| crystal | symmetry | case | functional | calculated minimum direct band gap [eV] | measured |
|---|---|---|---|---|---|
| TaVMo2O11 | No. 160 | - | HSE06 | 2.485 | - |
| zincblende Si0.5Ge0.5 | No. 216 | - | GW (G0W0@PBE) | 2.742 | - |
| thallium lead triiodide | No. 63 | - | HSE06 | 2.787 | band gap 2.3 eV |
| SnPbSSe | P3m1 | - | r2SCAN+rVV10 | 0.815 | - |
| ordered WS0.5Se1.5 | No. 12 | shear strain of +1.5% between the [010] and [100] directions | HSE06@PBE | 1.792 | - |
| R-phase BFO | - | - | PBE+U | 2.177 | - |
| zincblende cadmium(II) sulfide | No. 216 | - | HSE06 | 1.730 | band gap 2.42 eV (sphalerite, 298 K) |
| KLaTi2O6 | No. 121 | +1.6% (001) biaxial strain, out-of-plane dimension fixed | LDA | 1.657 | - |
| silicon dioxide | No. 70 | - | r2SCAN | 6.229 | SiO2 (P42/mnm): optical gap 8.75 eV (single crystal, 290 K, optical absorption threshold) |
| ordered W0.5Mo0.5O3 | No. 35 | +1.5% axial strain in the [001] direction | r2SCAN | 1.300 | - |
| Li2TaPO6 | No. 83 | at 8 GPa | PBE | 2.910 | - |
| ordered GaTe0.5Se0.5 | No. 160 | - | r2SCAN+rVV10 | 0.860 | GaTe0.5Se0.5 (alloy, monoclinic, C2/m): band gap 1.8 eV (nanostructure, photoluminescence) |
| CdZn2S3 | No. 156 | +1.6% (0001) biaxial strain, out-of-plane dimension fixed | PBEsol | 1.351 | - |
| InGa3SeS3 | No. 156 | +1.6% (0001) biaxial strain | GW (G0W0@PBE) | 1.623 | - |
| tetragonal potassium hexabromostannate(IV) | - | +2.4% (001) biaxial strain | PBE0@PBE | 3.291 | - |
| Li2BiNbO6 | No. 83 | at 16 GPa | PBE | 0.727 | - |
| WAsBr | - | two-dimensional crystal | rev-vdW-DF2 | 0.878 | - |
| fluorite-type strontium dichloride | No. 225 | - | PBE+D3(BJ) | 5.523 | band gap 7.5 eV (Cl K and L2) |
| Sr2TiPbO6 | No. 123 | - | revPBE | 0.871 | - |
| S | P3121 | - | HSE06 | 3.277 | - |
| HgZnSe2 | P3m1 | at 1.5 GPa | HSE06 | 0.658 | - |
| ordered Ga1.5Al0.5O3 | No. 8 | - | PBE | 2.578 | Ga1.5Al0.5O3 (alloy, monoclinic beta, C2/m): band gap 5.15 eV (film, XPS energy loss onset) |
| Cd4S3Se | Pmm2 | +1.6% biaxial strain in the (001) plane | PBEsol0 | 2.156 | - |
| WMoS2Se2 | P-6m2 | +1.5% biaxial strain in the (0001) plane | LDA (VWN) | 0.535 | WMoS2Se2 (alloy, P63/mmc): optical gap 1.74 eV (nanostructure, UV-Vis absorbance) |